Task: estimate the PW91 result for a Mg-on-Li substitution in LiNa2SbO4 [P-6m2, #187] (ε_biaxial = -1%, strain plane (0001) in the ordered-cell basis, doping level 1/4).
Answer: calculated max. energy gap near EF 0.339 eV and calculated E_gap (HOMO-LUMO) 0.000 eV

Task: estimate the DFT (LDA) result for the (100) surface of Ag2Ti2SiGe [Pmn21] (7.6 Å film).
Answer: electron work function 4.51 eV

In experiments on bulk MgF2 (P42/mnm), the band gap is 12.4 eV (reflectance).
Task: estimate the HSE06@PBE result for rutile MgF2 (1 0 0) (d_slab = 4.7 Å).
Answer: calculated smallest valence-to-conduction band gap at the same k-point 8.655 eV

In experiments on bulk ZnGeN2 (Pna21), the band gap is 3.42 eV (powder).
Task: estimate the DFT-HSE06 result for ZnGeN2 (11-20) [P3m1, #156] (d_slab = 9.6 Å).
Answer: calculated electronic band gap 1.07 eV

Task: estimate the DFT-PBE result for neutral antisite As on the W sublattice in WTaAs4 [Cm, #8] (calculated in a cell of 36 atoms).
Answer: DOS near EF (about ±0.4 eV) 0.326 states/eV per atom

Task: estimate the B3LYP result for the (11-20) surface of In3P2As [P3m1] (6.4 Å film).
Answer: calculated smallest valence-to-conduction band gap at the same k-point 1.969 eV

Task: estimate the DFT-PBEsol result for a nanosheet of GeAsSe.
Answer: E_vac − E_CBM 3.79 eV

Task: estimate the rev-vdW-DF2 result for a sheet of BN [Fmm2] (1 layer).
Answer: cleaving energy 0.34 J/m²

Task: estimate the DFT-PBE result for a neutral interstitial H atom in spinel In2MgO4 [Fd-3m, #227] (28-atom cell, μi = μi(pure element)).
Answer: energy of formation 1.28 eV

Task: estimate the RPBE result for MnP-type NiSi [Pnma, #62].
Answer: DOS near EF (about ±0.2 eV) 0.315 states/eV per atom

Task: estimate the DFT-PBE result for a Zr-on-Ti substitution in NbTa2TiC4 [R3m, #160] (1 out of 4).
Answer: DOS near EF (about ±0.4 eV) 0.326 states/eV per atom

Q: What does DFT (LDA) give for ordered Mg0.5Zn0.5O (0 0 1) [I41/amd, #141] (d_slab = 8.6 Å)?
A: The E_vac − E_CBM is 3.81 eV.

Q: What does DFT-PBEsol give for a P-on-Se substitution in a sheet of ZrSe2 (12.5% P substitution)?
A: The thickness between the outermost atoms is 3.249 Å, the average of the 3 shortest interatomic distances from the doping site is 2.548 Å and the change in the in-plane area per atom is -2.784 %.

Task: estimate the DFT-PBE result for ordered Hf0.2Zr0.8N [C2/m, #12].
Answer: lattice constant a 10.77 Å, b 3.236 Å and lattice constant c 7.950 Å

Task: estimate the DFT-r2SCAN result for VNbC (11-20) [P3m1, #156] (d_slab = 6.0 Å).
Answer: average nearest-neighbor distance 2.015 Å, slab thickness between the outermost nuclei 4.538 Å and minimum atomic pair distance r_min 1.935 Å

Task: estimate the DFT-PBEsol result for NiCo4Fe2 (1 0 0) [C2/m, #12] (d_slab = 14.9 Å).
Answer: DOS near EF (about ±0.2 eV) 1.062 states/eV per atom, spin polarisation near the Fermi level -65.26 % and largest atomic spin magnetic moment 2.651 Bohr magnetons